Calculated properties

formula & symmetry & system & method & remark & result & experimental value \\
\hline
monoclinic HfO2 & P21/c & +2% biaxial strain in the (001) plane & PBE & - & strain perpendicular to the (001) plane -1.665 % & - \\
zirconium titanate (ZrTiO$_{4}$) & Pnc2 & - & HSE06 & - & theoretical minimum direct band gap 4.804 eV & ZrTiO4 (alloy, Pbcn): band gap 3.65 eV (diffuse reflectance at room temperature) \\
InAlAsSb & P3m1 & - & rSCAN & - & ΔH$_{f}$ -0.35 eV/atom & - \\
Ti$_{2}$LaKO$_{6}$ & Fm$\bar{3}$m & at the lattice parameters of KLaHf$_{2}$O$_{6}$ & PBE & doubtful & average electron effective mass 0.67 m0 & - \\
Ti4AlC2As & P-6m2 & +2% uniaxial strain along [1-100] & PBEsol & - & atomic volume 13.4 Å³ per atom & - \\
Mg3PSb & P3m1 & at 2 GPa & RPBE & - & atomic volume 23.1 Å³ per atom & - \\
Ge$_{5}$C$_{7}$ & P3m1 & (0001) plane strained biaxially by -3% & rVV10 & - & strain perpendicular to the (0001) plane 0.298 % & - \\
SnCdSTe & P4/mmm & at the lattice parameters of PbSnSTe & LDA & - & near-Fermi-level density of states (DOS, window half-width ≈ 0.2 eV) 0.220 states/eV per atom; average electron speed at the Fermi level 7.064 10⁵ m/s & - \\
pyrite-type magnesium ditelluride & - & (111) plane strained biaxially by +1.5% & LDA & - & atomic volume 28.4 Å³ per atom & unstrained MgTe2 (Pa-3): volume 28.89 Å³/atom (diffraction) \\
tantalum phosphide (TaP) & P$\bar{6}$m2 & at 2.5 GPa & LDA & - & near-Fermi-level density of states (DOS, window half-width ≈ 0.2 eV) 0.145 states/eV per atom & - \\
monoclinic sodium hydroxide & P2$_{1}$/m & -1% strain applied along the [100] axis & PBE+D3(BJ) & - & theoretical bandgap energy 2.89 eV & - \\
Ga$_{2}$B$_{2}$N$_{3}$P & P3m1 & - & HSE06@PBE & - & theoretical bandgap energy 1.80 eV & - \\
Al4SeS3 & Pm & - & SevenNet-l3i5 (machine-learned potential) & doubtful: it relaxed to a cell whose proportions differ from the given one's by over 8%; without LO-TO splitting & ω$_{max}$(Γ) 489 cm-1 & - \\
ZnMgO$_{2}$ & Pmn2$_{1}$ & (001) plane strained biaxially by -2% & rigid-ion Morse (force field) & - & energy difference ΔE with respect to the unstrained lattice 4.945 meV per atom; mean in-plane stress (negative in compression) -3.499 GPa & - \\
monoclinic GaCuSiO4 & Cc, no. 9 & -1% biaxial strain in the (001) plane & PBE & - & atomic volume 11.7 Å³ per atom & - \\
MnCoPdNi & Pmm2 & +2% biaxial strain in the (010) plane, other dimensions held & PBEsol & - & near-Fermi-level density of states (DOS, window half-width ≈ 0.2 eV) 0.820 states/eV per atom; average electron speed at the Fermi level 2.731 10⁵ m/s; DOS spin polarization near E$_{F}$ -53.60 %; highest spin moment of any atom 3.426 Bohr magnetons; mean in-plane stress (negative in compression) 7.101 GPa & - \\
Al$_{4}$Sb$_{3}$As & Amm2 & (001) plane strained biaxially by +0.8% & PBE & without LO-TO splitting & ω$_{max}$(Γ) 336 cm-1 & - \\
HfNBr & - & sheet & WC & - & theoretical minimum direct band gap 2.026 eV & - \\
Zr$_{3}$HfS$_{8}$ & C2/m & - & r2SCAN & - & S-site bond length averaged over the 4 nearest neighbours 2.711 Å & - \\
Fe$_{2}$BaP$_{2}$ & I4/mmm & at 2.5 GPa & PBEsol & - & near-Fermi-level density of states (DOS, window half-width ≈ 0.2 eV) 0.490 states/eV per atom & - \\
Cs4HFBr2 & Cmmm & -2.4% biaxial strain in the (010) plane & PBE & - & average electron effective mass 0.75 m0 & - \\
Li4MnCo3O8 & R-3m & -1% biaxial strain in the (0001) plane & HSE06 & - & net magnetization 0.12 Bohr magnetons per atom & - \\
AlIn$_{2}$PAs$_{2}$ & P3m1 & - & PBEsol & - & theoretical minimum direct band gap 0.472 eV & - \\
GaInCu$_{2}$O$_{4}$ & P2/m & -2% strain applied along the [100] axis & r2SCAN & doubtful & hole conductivity effective mass (directional harmonic mean) 1.096 m0 & - \\